{"formula": "tetragonal V3Se", "sg": "I-42m", "case": "+4.5% uniaxial strain along [001]", "xc": "PET-MAD-S 1.6 (machine-learned potential)", "total energy per atom referenced to zero strain [meV atom⁻¹]": 15.95, "longitudinal stress in uniaxial tension (+) or compression (−) [GPa]": 7.914}
{"formula": "tetragonal CsKMnCl4Br2", "sg": "I-4m2", "xc": "HSE06 hybrid DFT", "cell volume per atom [Å3/atom]": 30.9}
{"formula": "trigonal LiNiO6I", "sg": "P312", "xc": "DFT (PBEsol)", "ρ_calc [g/cm³]": 4.852, "avg. NN distance rNN [Å]": 1.910, "cell length a [Å]": 4.913, "lattice parameter c [Å]": 4.723, "average nearest-neighbor distance at the 6-coordinate Li site [Å]": 2.222}
{"formula": "tetragonal SrCaB4C4", "sg": "P4/nbm", "xc": "LAK", "remark": "doubtful: it includes the strain energy of another functional's geometry", "energy difference ΔE with respect to the I422 ordered configuration [meV atom⁻¹]": -13.48}
{"formula": "Cs2La2TeSe3", "sg": "P3m1", "case": "+3% biaxial strain in the (11-20) plane, other dimensions held", "xc": "evGW0@r2SCAN", "calculated direct gap Eg,dir [eV]": 3.497}
{"formula": "cubic Zn2AgS4", "sg": "Fd-3m", "case": "on the lattice of Co2AgS4", "xc": "r2SCAN meta-GGA", "avg. NN distance rNN [Å]": 2.284, "average nearest-neighbor distance at the 6-coordinate Zn site [Å]": 2.334}
{"formula": "trigonal Mo3Ir", "sg": "P3m1", "xc": "WC", "calculated bandgap energy [eV]": 0.00, "experimental value": "Mo3Ir (Pm-3n): band gap 0 eV (a metal, no gap)"}
{"formula": "hexagonal Mn3Ge", "sg": "P6_3/mmc", "case": "at 8 GPa", "xc": "DFT (PBEsol)", "magnetic moment per atom [μ_B/atom]": 1.03, "experimental value": "Mn3Ge (D0_22, I4/mmm) at ambient pressure: saturation moment per atom 0.23 μB (298 K, composition Mn3.4Ge)"}
{"formula": "rhombohedral Au2SnSb2", "sg": "R-3m", "case": "-3% biaxial strain in the (0001) plane", "xc": "DFT (PBEsol)", "calculated bandgap energy [eV]": 0.00}
{"formula": "triclinic C7H9NO2S", "sg": "P1", "case": "+1.5% biaxial strain in the (100) plane", "xc": "rVV10", "remark": "doubtful: the cell isn't fully relaxed", "reciprocal of the direction-averaged inverse hole effective mass [m_0]": 3.327, "total energy per atom referenced to zero strain [meV atom⁻¹]": 0.254, "half-trace of the in-plane stress tensor (compression negative) [GPa]": 0.384}
{"formula": "tetragonal TaMn2In", "sg": "P4/mmm", "case": "spins ferromagnetic", "xc": "r2SCAN meta-GGA", "remark": "doubtful", "cell volume per atom [Å3/atom]": 16.8}
{"formula": "rhombohedral Mg2RuFeO6", "sg": "R3", "case": "R3 order with 23% unlike pairs", "xc": "r2SCAN meta-GGA", "remark": "doubtful", "enthalpy of formation [eV/atom]": -2.02}